Formula; Symmetry; Theory; Result; measured
PdGeF8; Imm2; HSE06 hybrid DFT; "calculated smallest direct gap 3.14 eV; crystallographic density Dx 4.52 g/cm³"; -
MnAlI5; C2/c; r2SCAN+U+rVV10; "largest local moment 4.58 Bohr magnetons; magnetization 0.00 T; energy by which FM order is favored over the best competing order -9 meV per magnetic atom"; -
BaCrSe₂; Pmmn; r2SCAN meta-GGA; E_f -1.52 eV per atom; -
LaO₉P₃; C222₁; r2SCAN0; mean atomic volume 13.9 Å³/atom; volume = 13.90 Å³/atom (diffraction)
AlLa₂Zn₃; P6/mmm; r2SCAN meta-GGA; E_f -0.41 eV per atom; -
Br₃Li₄S₂Sb; P2₁/m; r2SCAN+D4; "crystallographic density Dx 3.63 g/cm³; E_hull (compound itself excluded from the hull) 29 meV atom⁻¹"; -
AsAt₃Cd₃; Amm2; r2SCAN+rVV10; net spin moment 0.00 μB/atom; -
CsGaO₂; Cmce; r2SCAN meta-GGA; mean atomic volume 19.3 Å³/atom; -
KOCN; P4mm; r2SCAN meta-GGA; ion-clamped dielectric constant (r²SCAN) 2.21; -
Au₃InRb₂; Pmma; DFT (PBE); net spin moment 0.00 μB/atom; -
KSc2InSe4; P2/m; HSE06 hybrid DFT; calculated smallest direct gap 1.26 eV; -
MnRh2Se4; Fd-3m; r2SCAN meta-GGA; "crystallographic density Dx 6.59 g/cm³; atomization energy per atom 4.10 eV per atom"; -